DFT results

r²SCANh run on BiTmSr2O6 (P21/c) (remark: without LO-TO splitting) finished: highest zone-center phonon = 700 cm-1
phonons alone in r²SCAN, at 300 K run on Zn2InSe4 (I-4) finished: mean free path of electrons at 300 K in r2SCAN, with any correction for spin-orbit coupling = 4.5 nm, phonon-limited resistivity at 300 K in r2SCAN, with any correction for spin-orbit coupling = 59.88 μΩ cm
r²SCAN run on Nb2Se (C2/m) finished: formation energy = -0.62 eV/atom
r²SCAN+D4, with independent particles run on ZnAl2 (P-3m1) finished: film's extinction coefficient k at 365 nm = 4.57, film's refractive index n at 365 nm = 0.69
r²SCAN run on chalcopyrite cadmium germanium diphosphide finished: mean linear thermal expansion at 300 K in the full quasi-harmonic approximation by r2SCAN = 6.1 10⁻⁶/K, share of the positive part of the expansion at 300 K that modes with a negative Grüneisen parameter cancel, by r2SCAN = 4 % [measured: linear thermal expansion coefficient = 3.2 10⁻⁶/K (300 K)]
PBEsol, with HSE06's band energies run on PtS2 (R-3m), carriers: electrons finished: acoustic phonons' share of the electrons' resistance, to the nearest 5% = 30 %, electrons' density-of-states mass on HSE06's bands = 1.98 mₑ
r²SCAN+rVV10 run on half-Heusler BiNiSc (F-43m) finished: volume = 19.7 Å³/atom
MPB, on r²SCAN with the gap of G₀W₀@r²SCAN run on strontium lanthanum gallate (Cmcm), gap: G0W0, wavelength: 450, height: 90 finished: least pitch of two waveguides at 450 nm = 865 nm
r²SCAN+rVV10 run on dipotassium trisulfide (Cmc21) finished: volume = 26.3 Å³/atom [measured: volume = 27.08 Å³/atom (diffraction)]
r²SCAN+rVV10 run on RbIO2F2 (Pca21), (210) surface finished: ionization potential = 7.12 eV
r²SCAN run on C14 Ni3Ta2Si, (11-22) surface plane finished: surface energy = 2.70 J/m2
G₀W₀@r²SCAN run on Rh2YSi (P63/mmc) finished: lifetime of electrons at 2 eV by G0W0 = 10.2 fs, inelastic mean free path of electrons at 2 eV by G0W0 = 2.3 nm, inelastic mean free path of electrons at 5 eV by G0W0 = 0.5 nm, lifetime of holes at 2 eV by G0W0 = 7.7 fs, inelastic mean free path of holes at 2 eV by G0W0 = 2.1 nm
HSE run on Al2MgTe2S2 (R-3m) finished: calculated band gap = 3.06 eV
r²SCAN run on La5GaSn2 (I4/mcm) finished: width of the hyperbolic range of photon energy = 0.00 eV, chroma C* = 0.0, lightness L* = 76.3, redness a* = 0.00, yellowness b* = 0.0, least plasma energy over polarisations = 1.38 eV
r²SCAN run on La2ZnPdO6 (P21/c) finished: shear modulus = 60 GPa, Young's modulus = 159 GPa
Boltzmann equation in r²SCAN, with Pt's mass set to 24.3 run on PtZnMgO4 (P4122), temperature: 300, grain: 20, mass of: Pt, mass: 24.3 finished: share of the lattice thermal conductivity that is tunnelling between modes at 300 K by the Boltzmann equation in r2SCAN, with one element's mass changed = 2.07 %, share of the heat-carrying phonons' scattering that is by four-phonon collisions at 300 K by the Boltzmann equation in r2SCAN, with one element's mass changed = 3.3 %, free path beyond which half of the heat is carried at 300 K by the Boltzmann equation in r2SCAN, with one element's mass changed = 178.0 nm, lattice thermal conductivity along a at 300 K by the Boltzmann equation in r2SCAN, with one element's mass changed = 22.78 W/(m K), lattice thermal conductivity along b at 300 K by the Boltzmann equation in r2SCAN, with one element's mass changed = 22.78 W/(m K), lattice thermal conductivity along c at 300 K by the Boltzmann equation in r2SCAN, with one element's mass changed = 24.69 W/(m K)